DFT results

| compound | space group | system | method | remark | result | experimental value |
|---|---|---|---|---|---|---|
| Pd5BiSe2 | I4/mmm | - | HSE06+D3(BJ) | doubtful: it includes the strain energy of another functional's geometry | energy of formation -0.39 eV/atom | - |
| monoclinic Co3NiS8 | No. 12 | - | r2SCAN | doubtful: it includes the strain energy of another functional's geometry | energy of formation -0.38 eV/atom | - |
| rhombohedral HfSnPtSe6 | No. 146 | 2D form, 3L | r2SCAN+D3(BJ) | - | electron affinity 4.89 eV | - |
| hexagonal ScPt3Al2 | No. 194 | (10-10)-oriented surface, t_film = 7.4 Å | HSE06 | - | calculated band gap 0.00 eV | - |
| tetragonal Zr4NS | No. 109 | (100)-oriented surface, t_film = 7.9 Å | PBEsol | - | work function 3.32 eV | - |
| SmFeO3 | Pnma | - | r2SCAN | - | energy of formation -2.57 eV/atom | formation enthalpy -1355 kJ/mol (298.15 K, solid-state electrochemical cells and DSC) |
| Fe2PtAu | - | film with its surfaces parallel to the (110) planes, approximately 8 Å thick | v2-sregTM | - | density of states within about 0.2 eV of the Fermi level 0.717 states/eV per atom; spin polarisation near the Fermi level -54.17 %; largest spin moment on one atom 3.094 μB | - |
| In3GaSb4 | C2 | Se substituting for Sb (site 1 of 2), 1 in 12 | PBEsol | - | density of states within about 0.4 eV of the Fermi level 0.412 states/eV per atom | - |
| tetragonal Co2PtNiAl2 | No. 99 | (110)-oriented surface, t_film = 7.9 Å | PBEsol | - | surface energy 2.20 J/m2 | - |
| triclinic Ca3Ag4Al7 | No. 2 | neutral O interstitial, simulation box of 28 atoms | r2SCAN | - | density of states within about 0.4 eV of the Fermi level 0.347 states/eV per atom | - |
| Th3P4-type Pa3As4 | - | Sn incorporated on the As sublattice, 1 out of 16 | PET-OMat-S (machine-learned potential) | - | substitution energy 1.75 eV | - |
| tetragonal BaSr2Zn | No. 99 | (110)-oriented surface, t_film = 5.7 Å | HSE06 | doubtful: it includes the strain energy of another functional's geometry | surface energy 0.36 J/m2 | - |
| orthorhombic MgGeN2 | Pna21 | V substituting for Ge, 1 in 8 | HSE06 | - | calculated widest gap near the Fermi level 2.757 eV; calculated gap between filled and empty levels 2.757 eV; net spin moment of the cell 1 μB; largest spin moment on one atom 0.821 μB | MgGeN2 (Pna21): band gap 4.28 eV (film, optical transmittance) |
| Ba2MgAu4Ge3 | P-4m2 | - | r2SCAN | - | lattice constant a 4.611 Å; lattice constant c 10.87 Å | - |
| BeGeN2 | - | (110) film, about 7 Å thick (on the ordered crystal's own axes), with Ca for the outermost Be | HSE06 | - | electron affinity 1.32 eV | - |
| CrZn4 | - | (110) film, about 13 Å thick ({210} on the underlying cubic axes), with Cu for the outermost Zn | HSE06 | - | density of states within about 0.2 eV of the Fermi level 0.261 states/eV per atom; spin polarisation near the Fermi level -20.76 % | - |
| tetragonal La2BiSbTe2 | No. 115 | Pb incorporated on the Bi sublattice, 1 out of 4 | SevenNet-0 (machine-learned potential) | - | substitution energy 0.23 eV | - |
| orthorhombic silver metasilicate | No. 59 | - | PBEsol | - | bulk modulus 116 GPa | - |
| orthorhombic CaSn2O3 | No. 62 | 2D form, 2L | HSE06+D3 | - | calculated smallest direct gap 2.497 eV | - |
| rhombohedral CaNbO3 | No. 161 | (11-20)-oriented surface, t_film = 5.6 Å | PBEsol | - | density of states within about 0.2 eV of the Fermi level 0.545 states/eV per atom | - |
| orthorhombic VPd5 | No. 65 | (010)-oriented surface, t_film = 17.1 Å | HISS | doubtful: it includes the strain energy of another functional's geometry | surface energy 1.25 J/m2 | - |
| orthorhombic ordered In0.5Ga0.5Sb | No. 31 | (110)-oriented surface, t_film = 8.7 Å | HSE06 | - | calculated band gap 0.97 eV | bulk In0.5Ga0.5Sb (alloy, F-43m): band gap 0.34 eV |
| hexagonal V2GaC | No. 194 | Ir incorporated on the Ga sublattice, 1 out of 8 | r2SCAN | - | density of states within about 0.4 eV of the Fermi level 0.548 states/eV per atom | - |
| tetragonal Pb2Sn2S3Se | No. 99 | neutral S-on-Se antisite defect, simulation box of 32 atoms | HISS | doubtful: the cells may differ in a second way, such as a distortion that only some of them made, so their differences needn't come from the stated change | calculated widest gap near the Fermi level 0.908 eV | - |